First-principles data

DFT-r2SCAN predicts that CoGaGe(100) surface (P4/nmm) (7.8 Å film) (remark: doubtful: it includes the strain energy of another functional's geometry) has a surface energy of 1.3 J m-2.
r²SCAN+rVV10 gives W substituting for Zr in Hf3Zr2CN4 (C2/m) (1 in 6) a near-Fermi-level density of states (DOS, window half-width ≈ 0.4 eV) of 0.299 states/eV per atom.
DFT (LDA) gives Cu4PdO8 (F-43m) a near-Fermi-level density of states (DOS, window half-width ≈ 0.4 eV) of 1.079 states/eV per atom and a largest single-site spin moment (m_max) of 0.001 μB.
DFT-PBEsol predicts that CoIn2(010) surface (Fddd) (7.0 Å film) has a near-Fermi-level density of states (DOS, window half-width ≈ 0.2 eV) of 0.965 states/eV per atom, a spin polarization around the Fermi energy of -48.51 % and a largest single-site spin moment (m_max) of 1.245 μB.
vdW-DF3-opt2 gives Pd2Au3Sn2(100) surface (C2/m) (13.8 Å film) a near-Fermi-level density of states (DOS, window half-width ≈ 0.2 eV) of 0.269 states/eV per atom.
DFT-r2SCAN gives ordered In0.5Ga0.5S(010) surface (P21/m) (5.5 Å film) an E_vac − E_VBM of 5.3 eV.
DFT-HSE06 gives Se substituting for Hg in HgTe (F-43m) (1 in 16) a calculated largest Eg near the Fermi energy of 0.680 eV and a calculated energy gap between occupied and unoccupied states of 0.680 eV. In the lab, undoped HgTe (F-43m) shows a band gap of 0 eV (a semimetal, at an unstated temperature).
DFT-PBEsol predicts that Cs4IrS4 (C2/m) (remark: not the ground state) has a magnetization M of 0.3 μB/atom.
DFT-PBEsol gives Zr2PtSi2 (Immm) a V/N of 17 A^3/atom.
MVS gives Si substituting for Sb (next to 3 Al, 1 In and 2 Sb) in In2AlSb3 (P1) (1 in 18) a near-Fermi-level density of states (DOS, window half-width ≈ 0.4 eV) of 0.340 states/eV per atom.
DFT-HSE06 predicts that Ga substituting for Nb (4-fold site) in Nb3Si2 (P4/mbm) (1 in 18) has an energy of substitution of 1.3 eV.
MS-PBEl gives MgIrZn2 (I4/mmm) a near-Fermi-level density of states (DOS, window half-width ≈ 0.2 eV) of 0.342 states/eV per atom and an average Fermi velocity of 7.157 10⁵ m/s.